galena (lead sulfide) (Fm3̄m), (001) surface plane, 17.7 Å thick film
functional: r2SCAN+rVV10
ionization energy: 4.5 eV
experimental value: PbS (Fm-3m): ionisation energy 5 eV (photoemission threshold)

CdHgSSe(112̄0) (R3m), 4.2 Å thick film
functional: HSE03
ionization energy: 6.0 eV

HfNF(110) (F4̄3m), 16.3 Å thick film
functional: HSE06@PBE
ionization energy: 5.8 eV

Sn₂SSe(112̄0) (R3̄m), 8.4 Å thick film
functional: HSE06
ionization energy: 5.0 eV

MgZnO₂(112̄0) (R3̄m), 6.1 Å thick film
functional: LDA
ionization energy: 5.3 eV

Al₃P₂As(010) (Imm2), 17.8 Å thick film
functional: r2SCAN
ionization energy: 5.7 eV

Sn₂S₃Se, 2D sheet
functional: revPBE
ionization energy: 6.2 eV

Ir₂SbAsS₂(001) (P2₁), 11.8 Å thick film
functional: PBE
ionization energy: 4.9 eV

magnesium oxide (MgO) (Fm3̄m), (110) surface plane, 16.5 Å thick film
functional: HSE03
ionization energy: 5.6 eV
experimental value: MgO (Fm-3m): ionisation energy 9.1 eV (UPS)

zinc-blende CdS (F-43m), (110) surface, 18.5 Å film
functional: HSE06@PBE
ionization energy: 6.6 eV
experimental value: CdS (phase not stated): ionisation energy 6.7 eV (single crystal, (110) face, 1x1 surface)

monoclinic InSe (C2/m), sheet, 2 layers
functional: HSE06@PBE
ionization energy: 5.8 eV

gallium(II) sulfide (GaS), neutral S_Ga defect in a sheet, 36-atom supercell
functional: PBE
remark: doubtful
ionization energy: 5.8 eV

3R-tungsten disulfide (R3m), 2D sheet, 1-layer slab
functional: vdW-DF
ionization energy: 5.8 eV
experimental value: WS2 (R3m): ionisation energy 5.74 eV (film, 1 layer)

CdZnTe2 (P3m1), (11-20) surface, 4.4 Å film
functional: r2SCAN
ionization energy: 5.9 eV

Zr₃TiSe₈ (Pmm2), 2D sheet, 2-layer slab
functional: r2SCAN
remark: doubtful
ionization energy: 6.1 eV

SnGe₂SeTe₂(112̄0) (P3m1), 6.3 Å thick film
functional: PBE
ionization energy: 4.6 eV

InAl₂GaSe₆ (Cm), 2D sheet, 2-layer slab
functional: PBE+D3(BJ)
remark: doubtful
ionization energy: 5.8 eV

BeSnP₂, (110) slab, ≈10-Å-thick layer, indices in the ordered crystal's lattice basis
functional: LDA
ionization energy: 5.3 eV

TaVO₅ (P2₁/m), 2D sheet, 2-layer slab
functional: r2SCAN
ionization energy: 8.9 eV

baddeleyite (zirconia), (010) surface plane, 7.8 Å thick film
functional: LDA
remark: doubtful: the cell's symmetry or starting geometry may have kept it from a lower structure
ionization energy: 3.9 eV

AlIn₅As₆(010) (Cm), 19.1 Å thick film
functional: PBEsol
ionization energy: 4.9 eV

half-Heusler LiInSn(110), 4.7 Å thick film
functional: PBE
ionization energy: 3.5 eV

gallium oxide (Ga₂O₃), (0001) slab, thickness ~9 Å, Lu replacing the outermost Ga atoms
functional: SCAN
ionization energy: 3.2 eV

rock salt sodium iodide(110), 4.5 Å thick film
functional: r2SCAN
ionization energy: 6.1 eV
experimental value: NaI (Fm-3m): ionisation energy 7.26 eV (photoelectric threshold)

Sc₂InAl₃N₆(101̄0) (P31m), 14.8 Å thick film
functional: PBE
ionization energy: 4.3 eV

germanium disulfide (GeS₂) (P3₂21), (101̄1) surface plane, 8.0 Å thick film
functional: PBEsol
ionization energy: 6.3 eV

mercury sulfide (HgS), (110) slab, thickness ~10 Å, Te replacing the outermost S atoms
functional: LDA
ionization energy: 4.8 eV

GaAlAsSb (P3m1), (11-20) surface, 4.2 Å film
functional: r2SCAN
ionization energy: 5.6 eV

In₂Al₂N₃P(010) (Cm), 7.0 Å thick film
functional: PBEsol
ionization energy: 5.5 eV

stishovite (silica) (P4₂/mnm), (100) surface plane, 4.2 Å thick film
functional: PBEsol
ionization energy: 8.9 eV
experimental value: SiO2 (amorphous): ionisation energy 9.4 eV

Mg₂SnBr₆, 2D sheet
functional: PBE
ionization energy: 6.4 eV

gallium nitride (GaN), (110) slab, thickness: approx. 10 Å
functional: LDA
ionization energy: 6.2 eV